First-principles data

formula  space group  case  method  remark  volume per atom [Å3/atom]  expt.
Ti4Ir2Si3Ge  Amm2  -  MACE-MPA-0 (machine-learned potential)  -  14.7  -
SrCaAuN  #63  -  GGA-PBEsol  -  21.0  -
NbMn₂Ga  #225  FM ordering  HSE12  doubtful  16.2  -
AgCu₅  #189  -  EAM (force field)  -  13.0  -
zincblende MgSe  -  -3% isotropic strain within the (001) plane  HSE06 hybrid DFT  -  25.7  -
BaZn₂As₂  #164  +2% isotropic strain within the (0001) plane  r2SCAN meta-GGA  -  24.8  unstrained BaZn2As2 (Pnma): volume 23.19 Å³/atom (diffraction)
Fe₃CoN₄  #215  +1% isotropic strain within the (001) plane  GGA-PBEsol  -  9.2  -
Ni2SiO4  Fd-3m  at 5 GPa  rigid-ion Morse (force field)  -  9.2  Ni2SiO4 (Fd-3m) at ambient pressure: volume 9.30 Å³/atom (293 K, diffraction)
CaIn2SiO6  Cc  -1.2% biaxial strain in the (001) plane  r2SCAN meta-GGA  -  12.9  -
Al₅NPAs₃  #160  -  PET-MAD-S 1.6 (machine-learned potential)  -  19.7  -
CuAgSbO₃  #7  at 2.5 GPa  r2SCAN+D3(BJ)  -  12.7  -
Ru₄NiAl₅  #12  -  HSE06 hybrid DFT  -  12.9  -
Sc5AsS4  Immm  -  r2SCAN meta-GGA  -  18.3  -
Sc₂O₃  #167  -  r2SCAN meta-GGA  -  11.7  Sc2O3 (Ia-3): volume 11.92 Å³/atom (diffraction)
CuGaSi2O6  R3  -1% biaxial strain in the (0001) plane  r2SCAN meta-GGA  -  8.8  -
AuNiS₂  #13  -  GGA-PBEsol  -  16.4  -
UBi₂  #129  -  r2SCAN meta-GGA  not the ground state  31.0  volume 29.33 Å³/atom (diffraction)
Ti₅Mg₂  #12  +2.25% uniaxial strain parallel to [010]  GGA-PBEsol  -  17.6  -
ordered Hf₀.₅Ti₁.₅Sn  #164  -  MS-B86bl  -  19.1  -
In5GaAl2N4P4  Pm  -  r2SCAN meta-GGA  -  18.4  -
Hf₆NiGa₂  #189  -0.5% uniaxial strain parallel to [0001]  SOGGA  -  18.5  -
Ta₂Pt₃  #71  -  GGA-PBEsol  -  15.8  -
ordered Sn₁.₅Si₁.₅N₄  #5  -  PET-MAD-S 1.6+D3(BJ) (machine-learned potential)  -  12.0  -
Co₂AgCu₃  #123  -  PET-OMat-S (machine-learned potential)  -  12.6  -
Mn  P63/mmc  -  GGA-PBEsol  -  10.3  Mn (I-43m): volume 12.21 Å³/atom (298 K, diffraction)
PbMg₄S₃Se₂  #44  -  r2SCAN meta-GGA  -  26.3  -
Ni₃In₂Bi  #187  -  r2SCAN meta-GGA  -  17.8  -
Ga₂Al₄N₅As  #8  -  PET-MAD-S 1.6 (machine-learned potential)  -  12.2  -
Y₆CoBiSb  #174  -  GGA-PBEsol  -  26.2  -
TaNb₂MoW₁₂  #69  at 12 GPa  GGA-PBEsol  -  15.4  -
skippenite (Bi2Se2Te)  R-3m  -  BEEF-vdW  -  34.1  volume 29.43 Å³/atom (diffraction)
CsRb₃Pd₂H₈  #81  -  DFT-LDA  -  19.7  -